DFT results

DFT (PBE) predicts that a two-dimensional crystal of WMoS3Se (remark: doubtful) has an E_vac − E_CBM of 4.06 eV. PBE+D3(BJ) predicts that CuAu-ordered InGaP2 in P-4m2 (remark: without LO-TO splitting) has a highest Γ-point phonon frequency of 339 1/cm. As measured, InGaP2 (alloy, F-43m) has a highest zone-centre phonon of 372 cm⁻¹ (infrared transmission). rev-vdW-DF2 predicts that orthorhombic boron antimonide in Fmm2 has a density ρ of 4.798 g/cm^3, a nearest-neighbor distance averaged over all atoms of 2.149 Å, a cell length a of 3.749 Å, a b of 7.593 Å, a lattice parameter c of 6.447 Å and an average distance from the Sb site to its 3 nearest neighbors of 2.157 Å. DFT (PBE) gives trigonal CdZrCSe in P3m1 (+2% uniaxial strain along [0001]) a cell length a of 4.014 Å, a lattice parameter c of 6.722 Å, a density ρ of 5.215 g/cm^3, a nearest-neighbor distance averaged over all atoms of 2.231 Å, a minimum first-shell distance around Cd of 2.342 Å and a maximum distance from Cd to its first-shell neighbors of 2.342 Å. PET-MAD-S 1.6 (machine-learned potential) predicts that trigonal YScN2 in P3m1 (remark: without LO-TO splitting) has a highest Γ-point phonon frequency of 609 1/cm. PET-OMAD-S (machine-learned potential) predicts that tetragonal Ga2Al2SbAs3 in P-4m2 has an isotropic shear modulus μ (Hill approximation) of 33.33 GPa, a polycrystalline Young's modulus (Hill) of 84.18 GPa, a C11 of 108.5 GPa, a C12 of 23.85 GPa, a C13 of 44.38 GPa and a C33 of 90.30 GPa. r2SCAN+rVV10 predicts that trigonal IrNi7Si4 in P-3m1 has a N(E) within ~0.4 eV of EF of 0.497 states/eV per atom. optB88-vdW gives orthorhombic TaTiRu2Rh2Co2 in Pmmm (+1.2% biaxial strain in the (001) plane) a calculated band gap of 0.00 eV. DFT (PBEsol) gives Si2GeO6 in C2 (+1.2% biaxial strain in the (001) plane) a calculated Eg (direct) of 4.650 eV. DFT (PBEsol) gives monoclinic TiIrCo2Si4 in Pm a cell length a of 5.128 Å, a b of 3.686 Å, a lattice parameter c of 5.692 Å, a density ρ of 7.892 g/cm^3, a nearest-neighbor distance averaged over all atoms of 2.402 Å and a conventional unit cell angle β of 113.1 °. DFT (r2SCAN) predicts that VN in P63mc has an atomic volume of 10.6 Å³ per atom. As measured, VN (Fm-3m) has a volume of 8.82 Å³/atom (293 K, diffraction). DFT (LDA) predicts that rhombohedral InGaAl2P4 in R3m (+0.75% uniaxial strain along [0001]) has a directional harmonic mean hole mass ⟨1/mh*⟩⁻¹ of 0.331 m0.